First-principles data

formula  symmetry  theory  volume [Å³ per atom]  experiment
rhombohedral Bi2Te3  R-3m  r²SCAN+D3(BJ)  34.9  volume = 33.87 Å³/atom (diffraction)
HfZrNb2N4  Pmm2  DFT-r2SCAN  11.2  -